Calculated properties

1. monoclinic Hf2Ta3Ge4 (P2_1/c), neutral Ta on the Ge site (next to 1 Ge, 3 Hf and 5 Ta), 36-atom cell, μ_i = μ_i(pure element): PET-OMat-S (machine-learned potential) E_form 3.0 eV
2. monoclinic Al5P3As2 (Cm), (010) slab, 5.9-Å-thick slab: mBEEF conduction band minimum below the vacuum level 5.2 eV
3. BaRh2In, (10-10) film, about 12 Å thick (on the ordered crystal's own axes): HSE12 calculated bandgap energy 0.0 eV
4. monoclinic ScTi5N6 (C2/m), neutral N vacancy (site 1 of 2), 36 atoms per supercell: r2SCAN mean outward displacement of first-shell atoms from the defect site 0.091 angstrom, maximum change in position of a host atom 0.110 angstrom
5. rhombohedral Ti7C2N5 (R-3m), O substitutional on N (site 2 of 3), x_O = 20%: HSE06 D(E) averaged from about 0.4 eV below to about 0.4 eV above E_F 0.329 states/eV per atom
6. monoclinic Sr3In4Al2 (C2/m), (010) slab, 7.3-Å-thick slab: PBEsol vacuum work function 3.6 eV
7. trigonal Y2CuAl3 (P3m1), Zn substitutional on Cu, 1 in every 4 substituted: HSE06 (remark: doubtful: it includes the strain energy of another functional's geometry) energy of substitution -0.4 eV
8. triclinic LaFeAl11 (P-1): r2SCAN cell parameter a 5.157 angstrom, cell length b 6.797 angstrom, lattice parameter c 7.162 angstrom
9. cubic magnesium dioxide, Cd substitutional on Mg, 1 in every 16 substituted: GW (G0W0 from r²SCAN) calculated largest gap near E_F 7.053 eV, calculated HOMO-LUMO gap 7.053 eV [lab value: MgO2 (Pa-3): optical gap 4.41 eV (nanostructure, UV-Vis absorption)]
10. trigonal InSnBi (P3m1), (11-20) slab, 8.5-Å-thick slab: r²SCAN+SOC (remark: doubtful: it includes the strain energy of another functional's geometry) surface formation energy 0.2 J/m2
11. hcp Ru (P63/mmc), (10-11) surface, 4.1 Å film: HSE06 vacuum work function 5.0 eV [lab value: Ru (hcp, P63/mmc): work function 4.52 eV (photoelectric)]
12. monoclinic Cd2HgZn3Se6 (Cm), S substitutional on Se (next to 1 Cd, 2 Hg and 1 Zn), 1 in every 18 substituted: HSE06 calculated largest gap near E_F 1.495 eV, calculated HOMO-LUMO gap 1.495 eV
13. Na2LiCoH6 (P-3m1), (11-20) surface, 5.0 Å film: LDA ionisation energy 4.0 eV
14. monoclinic zirconium trisulphide (P2_1/m): MN12-SX calculated bandgap energy 2.2 eV [lab value: optical gap 2.2 eV (ZrSe3 type, optical absorption)]
15. MgTiNi4 (F-43m): LDA D(E) averaged from about 0.4 eV below to about 0.4 eV above E_F 0.838 states/eV per atom
16. VSnS4 (P2/c), neutral S vacancy (next to 2 Sn and 1 V), 24-atom cell: r²SCAN+D3(BJ) mean outward displacement of first-shell atoms from the defect site 0.259 angstrom, maximum change in position of a host atom 0.313 angstrom
17. SnZnO2 (Pm), (010) surface, 8.5 Å film: HSE03 ionisation energy 4.8 eV
18. tetragonal NiCu2Si (I-4m2), neutral Ni vacancy, 32-atom cell, μ_i = μ_i(pure element): HSE06 (remark: doubtful: it includes the strain energy of another functional's geometry) E_form 1.1 eV
19. La2CrO6 (C2/c), (001) surface, 12.0 Å film: HISS+SOC (remark: doubtful: it includes the strain energy of another functional's geometry) surface formation energy 0.7 J/m2
20. Pd4Ge (Cmmm): PET-MAD-S 1.6 (machine-learned potential) G_Hill 50.78 GPa, isotropic Young's modulus in the Voigt–Reuss–Hill (VRH) scheme 136.7 GPa, ν_H 0.346, polycrystalline longitudinal elastic wave velocity v_l 4.536 km s⁻¹, polycrystalline shear wave velocity 2.203 km s⁻¹, θ_D^el 293.6 K
21. hexagonal Pt2B (P6_3/mmc), Au substitutional on Pt, 1 in every 16 substituted: AM05 D(E) averaged from about 0.4 eV below to about 0.4 eV above E_F 0.464 states/eV per atom
22. spinel zinc gallium oxide, Hf substitutional on Zn, x_Hf = 25%: r2SCAN cell parameter a 8.495 angstrom, mean dopant-site bond length (CN = 4) 1.973 angstrom, ΔV/V (per-atom volumes) 6.147 %
23. tetragonal CaPdPtGe2 (I-4m2), (100) slab, 8.6-Å-thick slab: LDA (remark: doubtful: it includes the strain energy of another functional's geometry) surface formation energy 1.1 J/m2
24. Mg3Zn2In (P4/mmm), (110) surface, 9.2 Å film: PBEsol vacuum work function 3.8 eV
25. tetragonal RuPtNi2Al4 (P4mm), (110) slab, 6.4-Å-thick slab: r2SCAN average nearest-neighbor distance ⟨d_NN⟩ 2.488 angstrom, z_max − z_min of the slab's atomic positions 4.497 angstrom, min. internuclear distance 2.359 angstrom
26. monoclinic Pb4TeSO10 (Cm): PBEsol harmonic mean of the directional hole effective masses 1.614 mₑ, highest zone-center phonon frequency of the computed cell 1031 1/cm, mixing energy relative to Pb2SO5 and Pb2TeO5 in the C2/m structure 13.45 meV/atom
27. rhombohedral CaCu3S3 (R-3), Ba substitutional on Ca, 1 in every 8 substituted: HSE06 energy of substitution 0.4 eV
28. monoclinic Cd4SSe3 (C2/m), (010) slab, 5.9-Å-thick slab: r²SCAN+SOC (remark: doubtful: it includes the strain energy of another functional's geometry) surface formation energy 0.8 J/m2
29. wurtzite InP (P63mc), Sb substituting for P, 1 in 18: r2SCAN energy of substitution 0.6 eV
30. monoclinic KOsOCl4 (C2/m): vdW-DF2 (remark: doubtful) total magnetic moment per atom 0.0 Bohr magnetons per atom
31. tetragonal LaPdIn4Ga2 (P4/mmm): r²SCAN+SOC D(E) averaged from about 0.4 eV below to about 0.4 eV above E_F 0.293 states/eV per atom
32. cubic manganese aluminum (Pm-3m), (110) slab, 18.5-Å-thick slab: LDA (VWN) total magnetic moment per atom 1.2 Bohr magnetons per atom